First-principles data

Q: What does DFT (r2SCAN) give for 9R-barium ruthenate [No. 166] (-3.6% [11-20] uniaxial strain)?
A: The ΔE vs. the undeformed cell is 9.022 meV/atom and the stress along the uniaxial loading direction (positive for tension) is -5.892 GPa.

Q: What does PBEsol+D3 give for Cd3SeTe2 [I-4m2]?
A: The V/N is 31 Å³ per atom.

Q: What does PET-OMat-S (machine-learned potential) give for tetragonal CdLiCsTe2 [No. 119]?
A: The bulk modulus K is 17 GPa.

Task: estimate the PBEsol+DMFT result for NbSn3S8 [P-3m1] (at 2 GPa).
Answer: calculated energy gap 0.0 eV

Q: What does SevenNet-0 (machine-learned potential) give for tetragonal Al2Sr [No. 129]?
A: The V/N is 27 Å³ per atom.

Task: estimate the Tersoff (force field) result for hexagonal-diamond germanium [No. 194] (+1.5% [1-100] uniaxial strain).
Answer: ΔE vs. the undeformed cell 2.248 meV/atom and stress along the uniaxial loading direction (positive for tension) 2.118 GPa

Q: What does DFT (PBEsol) give for orthorhombic TiW2Ta [No. 44]?
A: The formation energy from the elements is -0.1 eV/atom.

Task: estimate the DFT (r2SCAN) result for orthorhombic AlGaAsSb [No. 26] (remark: without LO-TO splitting).
Answer: highest optical phonon frequency at Γ 352 cm-1

Q: What does DFT (PBEsol) give for Ba2AgAuO4 [C2/m] (+2.25% shear strain between [100] and [001])?
A: The ΔE vs. the undeformed cell is 0.956 meV/atom and the shear stress is 0.779 GPa.

Q: What does SevenNet-l3i5 (machine-learned potential) give for LiInO2 [I41/amd]?
A: The V/N is 11 Å³ per atom.

Q: What does CHGNet 0.3.0 (machine-learned potential) give for tetragonal NbTiPb2O6 [No. 123] (under biaxial strain of -1% in the (001) plane)?
A: The ΔE vs. the undeformed cell is 2.039 meV/atom and the average in-plane stress (tensile positive) is -2.225 GPa.

Task: estimate the DFT (r2SCAN) result for tetragonal Ga2In2BAs5 [No. 119] (+1.5% [110] uniaxial strain).
Answer: V/N 23 Å³ per atom

Q: What does SOGGA give for tetragonal Ge3Si11 [No. 119]?
A: The calculated energy gap is 0.3 eV.

Q: What does vdW-DF3-opt2 give for trigonal Zn2Sc [No. 164]?
A: The density of states within about 0.2 eV of the Fermi energy is 0.577 states/eV per atom.

In experiments on BiTeI (P3m1), the optical gap is 0.46 eV (E parallel to c, possibly direct transition).
Task: estimate the DSH result for trigonal BiTeI (bismuth telluroiodide) [No. 156].
Answer: calculated energy gap 1.8 eV

Q: What does M05 give for tetragonal ThNBr (thorium nitride bromide) [No. 129]?
A: The calculated energy gap is 4.9 eV.

Q: What does SG4 give for triclinic Al2Cd2ZnTe6 [No. 1]?
A: The V/N is 32 Å³ per atom.

Task: estimate the hybrid DFT (HSE06) result for tetragonal Ni2YSi2 [No. 139] (under biaxial strain of -2% in the (110) plane).
Answer: calculated energy gap 0.0 eV

Measurements on unstrained LiGaS2 (Pna21) find a band gap of 4.15 eV.
Q: What does r2SCAN0 give for LiGaS2 [I-42d] (on the lattice of LiAlS2)?
A: The calculated lowest direct band-gap energy E_dir is 5.273 eV.

Task: estimate the hybrid DFT (HSE06) result for trigonal HgSnS2 [No. 164].
Answer: calculated lowest direct band-gap energy E_dir 1.030 eV

Q: What does hybrid DFT (HSE06) give for TiPtIn [P63/mmc]?
A: The V/N is 17 Å³ per atom.

Q: What does DFT (r2SCAN) give for tetragonal GeSe2 (germanium diselenide) [No. 122] (under biaxial strain of -3% in the (110) plane)?
A: The out-of-plane strain normal to (110) is 3.253 %.

Q: What does r2SCAN+D3(BJ)-ATM give for rhombohedral In4CdP4Se [No. 160]?
A: The mh* (harmonic average over directions) is 0.196 m_0.

Task: estimate the hybrid DFT (HSE06) result for CrVO4-type InPO4 [Cmcm].
Answer: calculated lowest direct band-gap energy E_dir 4.771 eV

Q: What does DFT (LDA) give for rhombohedral Zn2PdBa [No. 166]?
A: The density of states within about 0.2 eV of the Fermi energy is 0.601 states/eV per atom and the avg. Fermi velocity vF is 4.960 10⁵ m/s.

Task: estimate the hybrid DFT (HSE06) result for orthorhombic AlB2PAs2 [No. 44] (at 15 GPa).
Answer: calculated energy gap 1.0 eV

Measurements on Cd2SnO4 (Pbam) find a volume of 12.51 Å³/atom (diffraction).
Q: What does SevenNet-l3i5+D3(BJ) (machine-learned potential) give for monoclinic Cd2SnO4 (cadmium stannate) [No. 12]?
A: The V/N is 14 Å³ per atom.

Task: estimate the DFT (r2SCAN) result for tetragonal Ca2SbBr [No. 123].
Answer: crystal density 3.780 g/cm^3, mean nearest-neighbour distance 3.063 angstrom, a-axis length 4.495 angstrom, c-axis lattice parameter 6.125 angstrom and average distance from the Ca site to its 6 nearest neighbors 3.140 angstrom

Task: estimate the DFT (r2SCAN) result for orthorhombic CsBrF2 [No. 58].
Answer: static dielectric constant ε0 5

Q: What does hybrid DFT (HSE06) give for tetragonal ordered BeSe0.25Te0.75 [No. 115] (at 6 GPa)?
A: The V/N is 19 Å³ per atom.

Task: estimate the PBEsol+U result for tetragonal Zn2MgO3 [No. 119] (under biaxial strain of -1% in the (001) plane).
Answer: ΔE vs. the undeformed cell 0.873 meV/atom and average in-plane stress (tensile positive) -1.135 GPa

Q: What does PBEsol+D3(BJ) give for trigonal Zn5MgS4Se2 [No. 156] (+2% biaxial strain in (0001), no Poisson relaxation)?
A: The calculated energy gap is 1.8 eV.